Calculated properties

rhombohedral C1 Si3 [No. 160] | PET-MAD-S 1.6 (machine-learned potential) (remark: without LO-TO splitting) | maximum zone-center phonon frequency (no LO-TO splitting): 768 cm-1
monoclinic Al1 In5 N4 P2 [No. 8] | GGA-PBE (remark: without LO-TO splitting) | maximum zone-center phonon frequency (no LO-TO splitting): 633 cm-1
Al3AsSb2 [P3m1], +1.5% biaxial strain in the (11-20) plane | PET-MAD-S 1.6+D3(BJ) (machine-learned potential) (remark: without LO-TO splitting) | maximum zone-center phonon frequency (no LO-TO splitting): 350 cm-1
tetragonal I5 Pb2 Rb1 [No. 140] | PBE+D3(BJ) (remark: without LO-TO splitting) | maximum zone-center phonon frequency (no LO-TO splitting): 111 cm-1
orthorhombic Ga2 Se1 Te1 [No. 69] | PET-OMAD-S (machine-learned potential) (remark: without LO-TO splitting) | maximum zone-center phonon frequency (no LO-TO splitting): 249 cm-1
h-BN [P63/mmc], -2.4% uniaxial strain along [0001], other dimensions held | rev-vdW-DF2 (remark: without LO-TO splitting) | maximum zone-center phonon frequency (no LO-TO splitting): 1346 cm-1 [measured: unstrained BN (hexagonal, AA' stacking, P63/mmc): highest zone-centre phonon = 1366 cm⁻¹ (Raman spectroscopy)]
cubic Mo1 Nb1 [No. 221] | r²SCAN (remark: without LO-TO splitting) | maximum zone-center phonon frequency (no LO-TO splitting): 256 cm-1
tetragonal Ge1 Si3 [No. 115], biaxial ε$_∥$ = +2.4%, (100) plane | PET-OMAD-S (machine-learned potential) (remark: without LO-TO splitting) | maximum zone-center phonon frequency (no LO-TO splitting): 469 cm-1 [measured: Si0.75Ge0.25 (diamond-type random alloy, Fd-3m): highest zone-centre phonon = 502 cm⁻¹ (film, 300 K, Raman scattering)]
tetragonal O2 Pb1 S1 Sn1 [No. 123] | SevenNet-l3i5 (machine-learned potential) (remark: without LO-TO splitting) | maximum zone-center phonon frequency (no LO-TO splitting): 572 cm-1
Ni3Si [Pm-3m], +1.2% biaxial strain in the (111) plane | PET-OMat-S (machine-learned potential) (remark: without LO-TO splitting) | maximum zone-center phonon frequency (no LO-TO splitting): 314 cm-1
tetragonal Ca1 O6 Pb1 Sn2 [No. 121] | MACE-MPA-0 (machine-learned potential) (remark: without LO-TO splitting) | maximum zone-center phonon frequency (no LO-TO splitting): 689 cm-1
rhombohedral In1 N2 Sc1 [No. 166], +3% uniaxial strain parallel to [0001] | GGA-PBE (remark: without LO-TO splitting) | maximum zone-center phonon frequency (no LO-TO splitting): 550 cm-1
orthorhombic C4 Nb3 Ta1 [No. 47] | MACE-MPA-0 (machine-learned potential) (remark: without LO-TO splitting) | maximum zone-center phonon frequency (no LO-TO splitting): 639 cm-1
H2CdO2 [P-3m1], -2.4% biaxial strain in the (0001) plane, other dimensions held | PET-OMAD-S+D3(BJ) (machine-learned potential) (remark: without LO-TO splitting) | maximum zone-center phonon frequency (no LO-TO splitting): 3637 cm-1 [measured: unstrained H2CdO2 (P-3m1): highest zone-centre phonon = 3607 cm⁻¹ (powder, infrared absorption)]
tetragonal Mn3 Rh3 Sn2 [No. 99] | PET-OMat-S (machine-learned potential) (remark: without LO-TO splitting) | maximum zone-center phonon frequency (no LO-TO splitting): 229 cm-1
TiO2(B) [C2/m], at 6 GPa | PET-OMat-S (machine-learned potential) (remark: without LO-TO splitting) | maximum zone-center phonon frequency (no LO-TO splitting): 857 cm-1 [measured: TiO2 (C2/m): highest zone-centre phonon = 857 cm⁻¹ (nanostructure, Raman spectroscopy)]
tetragonal B1 Ga1 P2 [No. 115] | GGA-PBEsol (remark: without LO-TO splitting) | maximum zone-center phonon frequency (no LO-TO splitting): 675 cm-1
GaS [P-6m2], +3% biaxial strain in the (0001) plane | PBE+D3(BJ) (remark: without LO-TO splitting) | maximum zone-center phonon frequency (no LO-TO splitting): 340 cm-1 [measured: unstrained GaS (β, P63/mmc): highest zone-centre phonon = 357.6 cm⁻¹ (298 K, A1g mode, Raman)]
NaLi2H3 [P-3m1], +2% uniaxial strain along [11-20] | GGA-PBEsol (remark: without LO-TO splitting) | maximum zone-center phonon frequency (no LO-TO splitting): 989 cm-1
Lu2InGaO6 [R3] | SevenNet-l3i5 (machine-learned potential) (remark: without LO-TO splitting) | maximum zone-center phonon frequency (no LO-TO splitting): 604 cm-1
monoclinic Ag1 Al2 Cu1 [No. 8] | SevenNet-0 (machine-learned potential) (remark: without LO-TO splitting) | maximum zone-center phonon frequency (no LO-TO splitting): 308 cm-1
tetragonal Hg1 I4 Mg1 [No. 115], ε$_{biax}$ = +1.5% in the (001) plane, all other strains zero | CHGNet 0.3.0+D3(BJ) (machine-learned potential) (remark: without LO-TO splitting) | maximum zone-center phonon frequency (no LO-TO splitting): 259 cm-1
cubic PrO$_2$, pressure: 12 GPa | PET-OMat-S (machine-learned potential) (remark: without LO-TO splitting) | maximum zone-center phonon frequency (no LO-TO splitting): 423 cm-1
orthorhombic Ca1 Yb1 [No. 59] | PET-OMat-S (machine-learned potential) (remark: doubtful: it relaxed to a cell whose proportions differ from the given one's by over 8%; without LO-TO splitting) | maximum zone-center phonon frequency (no LO-TO splitting): 181 cm-1